Computed values

## W7Ta in Pm-3
EAM (force field) results
Hill shear modulus: 136.1 GPa
aggregate Young's modulus Y (VRH): 350.9 GPa
single-crystal elastic constant C11: 529.0 GPa
single-crystal elastic constant C12: 152.4 GPa
single-crystal elastic constant C44: 109.2 GPa
Poisson's ratio ν_H in the Hill approximation: 0.290

## thallium bismuth telluride in R-3m
DFT-PBEsol results
Hill shear modulus: 20.95 GPa
aggregate Young's modulus Y (VRH): 52.40 GPa
single-crystal elastic constant C11: 68.61 GPa
single-crystal elastic constant C12: 17.00 GPa
single-crystal elastic constant C13: 26.03 GPa

## orthorhombic silicon disulfide
PBE+D3(BJ) results
Hill shear modulus: 7.80 GPa
aggregate Young's modulus Y (VRH): 20.33 GPa
Poisson's ratio ν_H in the Hill approximation: 0.304

## Na3As-type sodium antimonide
PET-OMAD-S (machine-learned potential) results
Hill shear modulus: 12.78 GPa
aggregate Young's modulus Y (VRH): 31.46 GPa
single-crystal elastic constant C11: 41.84 GPa
single-crystal elastic constant C12: 13.82 GPa
single-crystal elastic constant C13: 4.66 GPa
single-crystal elastic constant C33: 45.71 GPa

## zircon (ZrSiO4)
DFT (LDA) results
Hill shear modulus: 106.7 GPa
aggregate Young's modulus Y (VRH): 278.1 GPa
single-crystal elastic constant C11: 438.0 GPa
single-crystal elastic constant C12: 74.45 GPa
single-crystal elastic constant C13: 157.2 GPa
experimental value: shear modulus 109 GPa (zircon, single crystal, 298 K, isotropic average, nonmetamict), Young's modulus 165 GPa (zircon, ceramic, 298 K), C11 423.7 GPa (ultrasonic pulse superposition and phase comparison), C12 68.1 GPa (single crystal, 295 K, adiabatic), C13 154.2 GPa (zircon, single crystal, 298 K)

## ordered ZnTe0.5Se0.5 in P-4m2
PET-OMAD-S (machine-learned potential) results
Hill shear modulus: 25.43 GPa
aggregate Young's modulus Y (VRH): 66.09 GPa
max. Γ phonon freq. (computed cell): 197.1 cm⁻¹
mixing energy relative to ZnSe and ZnTe in the F-43m structure: 22.33 meV atom⁻¹
Poisson's ratio ν_H in the Hill approximation: 0.300
polycrystalline longitudinal sound velocity: 3.994 km/s

## ordered Hf0.25Ti0.75B2 in P6/mmm
PET-OMAD-S (machine-learned potential) results
Hill shear modulus: 232.6 GPa
aggregate Young's modulus Y (VRH): 518.4 GPa
single-crystal elastic constant C11: 588.4 GPa
single-crystal elastic constant C12: 41.11 GPa
single-crystal elastic constant C13: 93.85 GPa
single-crystal elastic constant C33: 399.1 GPa

## La2PSe in P4/mmm
PET-OMAD-S (machine-learned potential) results
Hill shear modulus: 22.39 GPa
aggregate Young's modulus Y (VRH): 60.50 GPa
max. Γ phonon freq. (computed cell): 180.3 cm⁻¹
mixing energy relative to LaSe and LaP in the Fm-3m structure: -68.11 meV atom⁻¹
Poisson's ratio ν_H in the Hill approximation: 0.351
polycrystalline longitudinal sound velocity: 4.055 km/s

## Al3NP2 in P3m1
DFT (LDA) results
Hill shear modulus: 49.96 GPa
aggregate Young's modulus Y (VRH): 129.6 GPa
single-crystal elastic constant C11: 170.0 GPa
single-crystal elastic constant C12: 69.82 GPa
single-crystal elastic constant C13: 61.88 GPa
single-crystal elastic constant C33: 241.9 GPa

## α-cesium chloride in Pm-3m
DFT-r2SCAN results
Hill shear modulus: 11.18 GPa
aggregate Young's modulus Y (VRH): 27.97 GPa
single-crystal elastic constant C11: 37.49 GPa
single-crystal elastic constant C12: 9.35 GPa
single-crystal elastic constant C44: 9.58 GPa
experimental value: shear modulus 10 GPa (cubic, polycrystal, 293 K), Young's modulus 25 GPa (cubic, 293 K, polycrystal average from single-crystal data), C11 36.44 GPa (single crystal, 298 K), C12 8.82 GPa (CsCl type, single crystal, 298 K), C44 8.07 GPa (cubic, single crystal, 298 K)

## zinc-blende boron phosphide
DFT-PBEsol results
Hill shear modulus: 163.3 GPa
aggregate Young's modulus Y (VRH): 370.7 GPa
single-crystal elastic constant C11: 346.3 GPa
single-crystal elastic constant C12: 80.87 GPa
single-crystal elastic constant C44: 187.6 GPa
experimental value: shear modulus 136 GPa, Young's modulus 362 GPa (polycrystal, nanoindentation), C11 315 GPa (293 K), C12 100 GPa (293 K), C44 160 GPa (zincblende, 298 K, Brillouin scattering)

## zircon-type scandium phosphate
DFT-PBEsol results
Hill shear modulus: 84.94 GPa
aggregate Young's modulus Y (VRH): 217.9 GPa
single-crystal elastic constant C11: 291.5 GPa
single-crystal elastic constant C12: 44.29 GPa
single-crystal elastic constant C13: 120.1 GPa

## cesium calcium hydride in Pm-3m
DFT-PBE results
Hill shear modulus: 19.28 GPa
aggregate Young's modulus Y (VRH): 45.41 GPa
single-crystal elastic constant C11: 48.44 GPa
single-crystal elastic constant C12: 10.95 GPa
single-crystal elastic constant C44: 19.65 GPa

## ordered Ta0.5Nb0.5C in P-3m1
SevenNet-0 (machine-learned potential) results
Hill shear modulus: 126.5 GPa
aggregate Young's modulus Y (VRH): 324.6 GPa
single-crystal elastic constant C11: 374.1 GPa
single-crystal elastic constant C12: 124.4 GPa
single-crystal elastic constant C13: 183.9 GPa
single-crystal elastic constant C33: 602.8 GPa

## Ba3Al3SiGe2H3 in R3
PET-OMAD-S (machine-learned potential) results
Hill shear modulus: 36.03 GPa
aggregate Young's modulus Y (VRH): 86.31 GPa
max. Γ phonon freq. (computed cell): 1225 cm⁻¹
mixing energy relative to BaAlGeH and BaAlSiH in the P3m1 structure: -0.049 meV atom⁻¹
Poisson's ratio ν_H in the Hill approximation: 0.198
polycrystalline longitudinal sound velocity: 4.614 km/s

## Ca3BN3 in P4/mmm, -1.2% biaxial strain in the (001) plane
DFT-PBEsol results
Hill shear modulus: 30.31 GPa
aggregate Young's modulus Y (VRH): 82.10 GPa
single-crystal elastic constant C11: 190.7 GPa
single-crystal elastic constant C12: 50.47 GPa
single-crystal elastic constant C13: 53.34 GPa

## rock-salt potassium fluoride
DFT-PBEsol results
Hill shear modulus: 18.32 GPa
aggregate Young's modulus Y (VRH): 46.58 GPa
single-crystal elastic constant C11: 71.99 GPa
single-crystal elastic constant C12: 14.97 GPa
single-crystal elastic constant C44: 13.52 GPa
experimental value: shear modulus 17 GPa (rocksalt), Young's modulus 41 GPa, C11 65 GPa (rocksalt), C12 15 GPa (cubic, single crystal, 298 K), C44 12.73 GPa (single crystal, 200 K)

## CaPd2P2 in Fmmm
PET-OMAD-S (machine-learned potential) results
Hill shear modulus: 51.92 GPa
aggregate Young's modulus Y (VRH): 136.1 GPa
max. Γ phonon freq. (computed cell): 451.3 cm⁻¹
Poisson's ratio ν_H in the Hill approximation: 0.310
polycrystalline longitudinal sound velocity: 5.422 km/s
isotropic aggregate V_S: 2.843 km/s

## wulfenite (PbMoO4) in I41/a
PET-OMAD-S (machine-learned potential) results
Hill shear modulus: 24.62 GPa
aggregate Young's modulus Y (VRH): 66.10 GPa
single-crystal elastic constant C11: 107.1 GPa
single-crystal elastic constant C12: 67.07 GPa
single-crystal elastic constant C13: 50.11 GPa
single-crystal elastic constant C33: 88.76 GPa
experimental value: shear modulus 24 GPa, Young's modulus 66 GPa, C11 109 GPa (ultrasound velocities), C12 63.2 GPa (single crystal, 293 K), C13 53 GPa (wulfenite, 298 K), C33 91.7 GPa (experiment of Coquin 1971)

## ordered ZnS0.5Te0.5 in P-4m2, (001)-plane biaxial strain: +1.5%
DFT-PBEsol results
Hill shear modulus: 27.47 GPa
aggregate Young's modulus Y (VRH): 71.33 GPa
single-crystal elastic constant C11: 103.5 GPa
single-crystal elastic constant C12: 27.95 GPa
single-crystal elastic constant C13: 47.77 GPa

## Rb in Im-3m, at 6 GPa
PET-OMAD-S (machine-learned potential) results
Hill shear modulus: 6.04 GPa
aggregate Young's modulus Y (VRH): 16.49 GPa
single-crystal elastic constant C11: 25.73 GPa
single-crystal elastic constant C12: 17.56 GPa
single-crystal elastic constant C44: 7.86 GPa
Poisson's ratio ν_H in the Hill approximation: 0.364
experimental value: Rb (bcc, Im-3m) at ambient pressure: shear modulus 0.91 GPa (298 K, annealed), Young's modulus 2.35 GPa (298 K), C11 2.96 GPa, C12 2.44 GPa, Poisson's ratio 0.3; Rb (cubic, Im-3m) at ambient pressure: C44 1.71 GPa (single crystal, 170 K)

## Ti2CN in P4/mmm
PET-OMAD-S (machine-learned potential) results
Hill shear modulus: 176.7 GPa
aggregate Young's modulus Y (VRH): 431.8 GPa
max. Γ phonon freq. (computed cell): 635.8 cm⁻¹
mixing energy relative to TiC and TiN in the Fm-3m structure: -48.02 meV atom⁻¹
Poisson's ratio ν_H in the Hill approximation: 0.222
polycrystalline longitudinal sound velocity: 9.665 km/s
experimental value: Ti2CN (alloy, Fm-3m): Young's modulus 430 GPa (sound velocity), Poisson's ratio 0.17 (sound velocity)

## KAuTe in P63/mmc
PET-OMAD-S (machine-learned potential) results
Hill shear modulus: 15.43 GPa
aggregate Young's modulus Y (VRH): 39.54 GPa
single-crystal elastic constant C11: 92.14 GPa
single-crystal elastic constant C12: 48.20 GPa
single-crystal elastic constant C13: 12.44 GPa
single-crystal elastic constant C33: 22.48 GPa

## HfZrCAs in P4/mmm
SevenNet-0 (machine-learned potential) results
Hill shear modulus: 83.82 GPa
aggregate Young's modulus Y (VRH): 211.1 GPa
single-crystal elastic constant C11: 251.3 GPa
single-crystal elastic constant C12: 148.8 GPa
single-crystal elastic constant C13: 42.63 GPa
single-crystal elastic constant C33: 346.4 GPa